As measured, bulk BaS (NaCl type, Fm-3m) has a smallest direct gap of 3.94 eV (single crystal, 2 K, direct gap at X point).
Task: estimate the PBE0@PBE result for the rock-salt barium monosulfide(110) surface (9.1 Å thin film).
Answer: computed lowest direct bandgap 3.939 eV

Task: estimate the vdW-DF-C09 result for gamma-Ge3N4 (space group Fd-3m).
Answer: computed maximum bandgap in the neighbourhood of the Fermi energy 2.064 eV and computed gap between the highest occupied and lowest unoccupied levels 2.064 eV

Task: estimate the PBE+rVV10L result for the rock-salt thallous bromide(001) surface (space group Fm-3m, cubic) (13.5 Å thin film) (remark: doubtful: it includes the strain energy of another functional's geometry).
Answer: surface formation energy 0.14 J m-2

Task: estimate the LDA result for the hafnium zirconate(001) surface (space group P21/c, monoclinic) (10.8 Å thin film).
Answer: computed energy band gap 3.41 eV

Task: estimate the GGA-PBE result for the RuNi7Si4(100) surface (space group C2/m, monoclinic) (5.1 Å thin film) (remark: doubtful: it includes the strain energy of another functional's geometry).
Answer: surface formation energy 2.03 J m-2

Task: estimate the GGA-PBE result for the NiTi2(111) surface (space group Fm-3m, cubic) (16.9 Å thin film).
Answer: workfunction 2.97 eV

Task: estimate the PW91 result for the (100) surface of FeB-type TiSi (space group Pnma) (9.8 Å film).
Answer: workfunction 2.73 eV

When PbS (Fm-3m) is measured, the electron affinity is 4.6 eV (300 K).
Q: What does r²SCAN give for the (001) surface of galena (lead sulphide) (9.0 Å thin film)?
A: The CBM depth below vacuum is 3.32 eV.

Q: What does optB86b-vdW give for GaAlPSb (space group P2221)?
A: The cell volume per atom is 24.8 A^3/atom.

Task: estimate the PBE+D3(BJ) result for a two-dimensional (2D) nanosheet of SnGeSe4 (space group P2/m, monoclinic) (4 ML).
Answer: IP 5.68 eV

Q: What does GGA-PBE give for a Sr-on-Ba substitution in Ba2LiOsO6 (space group Fm-3m, cubic) (x_Sr = 25%)?
A: The a is 8.119 Å, the mean dopant-site bond length (CN = 12) is 2.847 Å and the atomic volume change ΔΩ/Ω_0 is -2.303 %.

Q: What does PBE+D3(BJ) give for yttrium trichloride (space group C2/m, monoclinic)?
A: The mean interlayer distance is 5.882 Å.

Q: What does HSE06@PBE give for the SnSi3(100) surface (space group C2/m, monoclinic) (hydrogen-terminated film, 13.2 Å thick)?
A: The CBM depth below vacuum is 3.51 eV.

Q: What does LDA give for Zr substituting for Ti in TiMo3Al3 (space group R3) (1 in 5)?
A: The substitutional energy is 0.56 eV.

Task: estimate the r²SCAN result for a (001) film of WMo (about 9 Å thick ({110} on the underlying cubic axes), with Ta for the outermost Mo).
Answer: workfunction 4.81 eV

Task: estimate the WC result for a Mo-on-Ta substitution in TaNbCo6 (space group Fm-3m, cubic) (substitution level 1/4).
Answer: D(E) averaged from about 0.4 eV below to about 0.4 eV above E_F 1.031 states/eV per atom

Q: What does r²SCAN give for neutral antisite Ge on the Ta sublattice in A15 Ta3Ge (space group Pm-3n, cubic) (32-atom supercell, Ta-rich conditions)?
A: The energy of formation is 0.98 eV.

Q: What does r²SCAN give for a neutral vacant Al site (12-fold site) in AgCuAl3 (space group P3m1, trigonal) (cell size N_atoms = 30)?
A: The D(E) averaged from about 0.4 eV below to about 0.4 eV above E_F is 0.261 states/eV per atom.

Q: What does GGA-PBE give for an Ag-on-Ir substitution in IrRh2Sn (space group I4/mmm, tetragonal) (substitution level 1/8)?
A: The D(E) averaged from about 0.4 eV below to about 0.4 eV above E_F is 0.835 states/eV per atom.

As measured, PdSe2 (Pbca) has a volume of 21.20 Å³/atom (diffraction).
Q: What does GGA-PBE give for PdSe2 (space group Pa-3)?
A: The cell volume per atom is 20.5 A^3/atom.

Q: What does GGA-PBE give for a Sb-on-Sn substitution in SnSi3Ge4 (space group P3m1, trigonal) (substitution level 1/4)?
A: The D(E) averaged from about 0.4 eV below to about 0.4 eV above E_F is 0.140 states/eV per atom.

Task: estimate the GGA-PBEsol result for HfTaC2 (space group P4/mmm, tetragonal).
Answer: D(E) averaged from about 0.4 eV below to about 0.4 eV above E_F 0.239 states/eV per atom

Task: estimate the LAK result for a Sc-on-Zr substitution in HfZrN2 (space group P-3m1, trigonal) (substitution level 1/8).
Answer: D(E) averaged from about 0.4 eV below to about 0.4 eV above E_F 0.229 states/eV per atom

Q: What does vdW-DF-cx give for a neutral Se vacancy (site 3 of 3) in Mo2Se3Te (space group P3m1) (24-atom cell)?
A: The computed gap between the highest occupied and lowest unoccupied levels is 0.000 eV.

Q: What does r²SCAN give for Ge3C (space group P3m1, trigonal)?
A: The D(E) averaged from about 0.4 eV below to about 0.4 eV above E_F is 0.115 states/eV per atom.

Q: What does GGA-PBE give for CrFeB8 (space group P2/m, monoclinic)?
A: The enthalpy of formation is -0.25 eV/atom.

Q: What does PBE+D3(BJ) give for Br at a substitutional site in elemental selenium (space group P3121, trigonal) (x_Br = 3.7%)?
A: The a is 4.027 Å, the lattice constant c is 5.205 Å, the mean dopant-site bond length (CN = 2) is 2.706 Å and the atomic volume change ΔΩ/Ω_0 is 0.726 %.

Task: estimate the PET-MAD-S 1.6 (machine-learned potential) result for PdPtTe2 (space group R3m, rhombohedral).
Answer: cell volume per atom 23.6 A^3/atom

Q: What does GGA-PBE give for the (001) surface of karrooite (magnesium dititanate) (space group Cmcm, orthorhombic) (15.2 Å thin film)?
A: The CBM depth below vacuum is 3.92 eV.

Q: What does GGA-PBEsol give for the ZnNiTe2(10-10) surface (space group P-3m1, trigonal) (7.3 Å thin film)?
A: The surface formation energy is 0.37 J m-2.

Q: What does LDA give for the (10-10) surface of wurtzite MgTe (space group P63mc) (12.0 Å film) (remark: doubtful: it includes the strain energy of another functional's geometry)?
A: The surface formation energy is 0.38 J m-2.

In experiments on Ge (P43212), a = 5.93, c = 6.98 Å (γ-Ge, tetragonal, decompressed from β-Ge) and the density is 5880 kg/m³, or 5.88 g/cm³ (γ, tP12, metastable, decompressed from high pressure).
Task: estimate the GGA-PBEsol result for ST12 germanium.
Answer: a 5.929 Å, lattice constant c 7.001 Å, crystal density 5.881 g cm⁻³, mean NN distance 2.490 Å and shortest distance between non-H atoms 2.490 Å